Computed values

1. ZnRh2Si in P4/mmm, #123: HSE06 (remark: without LO-TO splitting) highest zone-center phonon frequency 387 cm-1
2. HPbSeCl in C2/m, #12, (001)-plane biaxial strain: -1.5%: r²SCAN+rVV10 (remark: without LO-TO splitting) highest zone-center phonon frequency 2387 cm-1
3. NiRh2HgC in P4/mmm, #123: MACE-MPA-0 (machine-learned potential) (remark: without LO-TO splitting) highest zone-center phonon frequency 412 cm-1
4. ZnCd3S3Te in P3m1, #156, (0001)-plane biaxial strain: +3%: PET-OMat-S (machine-learned potential) (remark: without LO-TO splitting) highest zone-center phonon frequency 296 cm-1
5. NbZr2C in Cmcm: PBEsol (remark: without LO-TO splitting) highest zone-center phonon frequency 508 cm-1
6. bismuth selenide iodide in P6_3mc, #186: PET-OMAD-S+D3(BJ) (machine-learned potential) (remark: without LO-TO splitting) highest zone-center phonon frequency 179 cm-1; vs expt.: BiSeI (Pnma): highest zone-centre phonon 181 cm⁻¹ (film, Raman)
7. Sc2AlN3 in I4/mmm, at 1.5 GPa: HSE06 (remark: without LO-TO splitting) highest zone-center phonon frequency 754 cm-1
8. AuNb in Cmme, #67: PBEsol (remark: without LO-TO splitting) highest zone-center phonon frequency 240 cm-1
9. CuCo2Nb in Fm-3m, #225: optB88-vdW (remark: without LO-TO splitting) highest zone-center phonon frequency 236 cm-1
10. Cu2Zr3 in I4/mmm, #139: SevenNet-l3i5 (machine-learned potential) (remark: without LO-TO splitting) highest zone-center phonon frequency 222 cm-1
11. Pd3In in Pm-3m: PBEsol (remark: without LO-TO splitting) highest zone-center phonon frequency 204 cm-1
12. Ba2TaSnO6 in P4/mmm: r2SCAN (remark: without LO-TO splitting) highest zone-center phonon frequency 635 cm-1
13. zinc orthosilicate in I-42d, #122: PBEsol (remark: without LO-TO splitting) highest zone-center phonon frequency 904 cm-1
14. ordered Hg0.25Cd0.75O in Pmmm, #47: r2SCAN (remark: without LO-TO splitting) highest zone-center phonon frequency 407 cm-1
15. MoSrAsO6 in P312, #149: PBEsol (remark: without LO-TO splitting) highest zone-center phonon frequency 723 cm-1
16. titanium monosulphide in P-6m2, #187: r2SCAN (remark: without LO-TO splitting) highest zone-center phonon frequency 377 cm-1